First-principles data

At the PBE0 level, orthorhombic barium iodide (#62) (uniaxial strain ε = +0.75% along [100]) shows a calculated smallest direct gap of 5.159 eV.

At the r2SCAN level, zinc-blende ZnS (#216) (at 1.5 gigapascals) shows a calculated smallest direct gap of 2.592 eV. As measured, ZnS (sphalerite, F-43m) at ambient pressure has a band gap of 3.6 eV.

According to GW (G0W0 from PBE), cubic Tl3VSe4 (#217) has a calculated smallest direct gap of 2.536 eV.

At the WC level, a sheet of BiSbTe3 shows a calculated smallest direct gap of 0.980 eV.

At the PBEsol0 level, tetragonal Ba2TiSnO6 (#123) (+3% (001) biaxial strain) shows a calculated smallest direct gap of 4.063 eV.

According to PBE0@PBE, MgZnO2 (R-3m) (+1.5% uniaxial strain along [0001]) has a calculated smallest direct gap of 5.125 eV. Measurements on MgZnO2 (alloy, P63mc) find a band gap of 4.5 eV (film).

At the PBE0 level, trigonal Sn3SeTe2 (#164) (remark: doubtful: the step to a band edge, which was taken from another method's bands, may not hold here) shows a calculated smallest direct gap of 0.333 eV.

According to HSE06, SrPbTi2O6 (P4/mmm) (-1% biaxial strain in the (001) plane) has a calculated smallest direct gap of 3.320 eV.

According to GW (G0W0 from PBE), LaScO3 (P3m1) (on the lattice of LaLuO3) has a calculated smallest direct gap of 5.465 eV. Experiment gives unstrained LaScO3 (Pnma) a band gap of 6.0 eV (onset of optical conductivity).

At the GW (G0W0 from PBE) level, trigonal Al4Se3S (#156) (+0.8% (0001) biaxial strain) shows a calculated smallest direct gap of 3.151 eV.

According to PBE, tetragonal W3MoO12 (#99) (at 4 gigapascals) has a calculated smallest direct gap of 0.459 eV.

According to r2SCAN, monoclinic InAl2N3 (#8) (+2.4% (010) biaxial strain) has a calculated smallest direct gap of 1.811 eV.

At the PBE level, orthorhombic PbSnSSe (#38) shows a calculated smallest direct gap of 0.651 eV.

According to HSE06, rhombohedral PbHgAsBr (#160) has a calculated smallest direct gap of 1.729 eV.

According to LDA, WO3 (Pm-3m) (-1.6% uniaxial strain along [001]) has a calculated smallest direct gap of 1.607 eV. Experiment gives unstrained WO3 (P21/c) a smallest direct gap of 3.5 eV (direct optical gap, photoelectrochemical).

According to LDA (VWN), orthorhombic HfGeO4 (hafnium germanate) (#65) has a calculated smallest direct gap of 1.532 eV.

At the WC level, orthorhombic AuAsSn2O6 (#25) (remark: doubtful: the gap is so narrow that the bands may be crossed or inverted) shows a calculated smallest direct gap of 0.273 eV.

At the r2SCAN level, tetragonal copper cadmium germanium selenide (+1.5% (110) biaxial strain) (remark: doubtful: the gap is so narrow that the bands may be crossed or inverted) shows a calculated smallest direct gap of 0.040 eV. Experiment gives unstrained Cu2CdGeSe4 (I-42m) a band gap of 1.29 eV (300 K).

At the PBEsol level, trigonal In3GaAl2As6 (#156) (same cell size and shape as In3GaAl2P6) shows a calculated smallest direct gap of 0.316 eV.

At the PBE level, rhombohedral InGaO3 (#148) (+1% (0001) biaxial strain) shows a calculated smallest direct gap of 1.604 eV. When unstrained InGaO3 (β-Ga2O3 type, C2/m) is measured, the band gap is 3.3 eV (approximate).

At the LDA level, BeY3PS4 (P-43m) (on the lattice of BeSc3PS4) shows a calculated smallest direct gap of 1.502 eV.

According to PBE, monoclinic Y4N3F3 (#5) has a calculated smallest direct gap of 1.944 eV.

At the PBE+rVV10L level, tetragonal CdZrO2Br2 (#99) shows a calculated smallest direct gap of 1.368 eV.

According to r2SCAN0, rhombohedral ScAlO3 (scandium aluminate) (#155) (uniaxial strain ε = +2% along [0001]) has a calculated smallest direct gap of 7.721 eV.